[PBE] ZnSiN2 (P3m1) (remark: doubtful): enthalpy of formation = -0.45 eV per atom
[PET-OMat-S (machine-learned potential)] Zr3Ta3Ga4 (Amm2) (remark: without LO-TO splitting): highest optical phonon frequency at Γ = 275 cm^-1
[PBE] Ni3Pd (P63/mmc): ρ = 9.681 g cm⁻³, mean nearest-neighbour distance = 2.517 Å, a-axis lattice constant = 5.159 Å, length of lattice vector c = 4.204 Å, minimum nearest-neighbour distance for Pd = 2.580 Å
[rev-vdW-DF2] Li2ClI (Amm2): ρ = 3.045 g cm⁻³, mean nearest-neighbour distance = 2.554 Å, a-axis lattice constant = 3.877 Å, b-axis lattice constant = 3.831 Å, length of lattice vector c = 12.94 Å, average Li-site bond length (first coordination sphere) = 3.038 Å
[SevenNet-0 (machine-learned potential)] Zr2CN (R-3m), under biaxial strain of +0.5% in the (0001) plane: average volume per atom = 12.8 Å³/atom
[PBEsol+U] K3Mn2Cl7 (I4/mmm): computed VBM–CBM gap = 2.78 eV
[r2SCAN+D3(BJ)] BiSbTe3 (P3m1), at 2 GPa: average volume per atom = 32.0 Å³/atom
[SevenNet-l3i5 (machine-learned potential)] Pt2Cu3Al5 (P4/mmm): average volume per atom = 13.8 Å³/atom
[PBE] Zr3Si5C8 (P3m1): computed minimum direct band gap = 0.859 eV
[rev-vdW-DF2] tetragonal SnO: average volume per atom = 17.9 Å³/atom; vs observed: volume 17.48 Å³/atom (diffraction)
[PBE] NaLiP2F12 (R-3m): enthalpy of formation = -2.71 eV per atom
[PBE] In4Ga3AlN8 (Pm), -2% biaxial strain in the (001) plane: average volume per atom = 13.3 Å³/atom
[r2SCAN] Cd3HgZnSe5 (Cm): lowest optical-branch frequency at the BZ center (negative for an imaginary mode) = 22.41 cm^-1
[PBE] ordered W0.5Mo0.5N (C2/m), +0.5% [010] uniaxial strain: a-axis lattice constant = 12.49 Å, b-axis lattice constant = 2.868 Å, length of lattice vector c = 7.573 Å, ρ = 12.58 g cm⁻³, mean nearest-neighbour distance = 2.174 Å, shortest bond length from W to its first coordination sphere = 2.158 Å
[PET-OMat-S+D3(BJ) (machine-learned potential)] ScCl3 (R-3), under biaxial strain of +3% in the (0001) plane: lowest optical-branch frequency at the BZ center (negative for an imaginary mode) = 74.72 cm^-1
[r2SCAN+SOC] VRuSb (F-43m), same cell size and shape as NbRuSb: Voigt–Reuss–Hill shear modulus = 43.80 GPa, VRH Young's modulus = 117.3 GPa, single-crystal elastic constant C11 = 191.7 GPa, single-crystal elastic constant C12 = 85.93 GPa, single-crystal elastic constant C44 = 38.62 GPa, Poisson's ratio (Hill) = 0.339
[LDA] CuAu-ordered GaAlAs2 (P-4m2), +3% uniaxial strain along [100]: hole eff. mass (directional harmonic avg.) = 0.154 m₀, strain-induced change in total energy = 6.755 meV/atom, uniaxial stress σ (positive in tension) = 3.210 GPa
[PBEsol] MoN (P63/mmc): density of states N(E) averaged over approximately E_F ± 0.2 eV = 0.395 states/eV per atom
[PBEsol] ordered InAs0.5Sb0.5 (R3m): average volume per atom = 31.4 Å³/atom
[PBE+D3(BJ)] rock salt NaH, (001) plane strained biaxially by +2%, remaining dimensions unchanged: strain-induced change in total energy = 2.044 meV/atom, average in-plane stress (tensile positive) = 1.168 GPa
[r2SCAN] Bi2RuFeO6 (R3), under biaxial strain of +2% in the (0001) plane: magnetization M = 0.49 Bohr magnetons per atom
[LDA] InBNSb (P3m1): average volume per atom = 16.8 Å³/atom
[SevenNet-l3i5 (machine-learned potential)] VHfCN (R3m): single-crystal elastic constant C44 = 173.8 GPa, Poisson's ratio (Hill) = 0.292, polycrystalline P-wave velocity = 7.081 km/s, S-wave velocity of the polycrystalline material = 3.839 km/s, Debye temperature Θ_D from the average sound velocity = 583.1 K
[PBEsol] ordered In0.5Al1.5O3 (R3), under biaxial strain of +0.8% in the (0001) plane: average volume per atom = 9.6 Å³/atom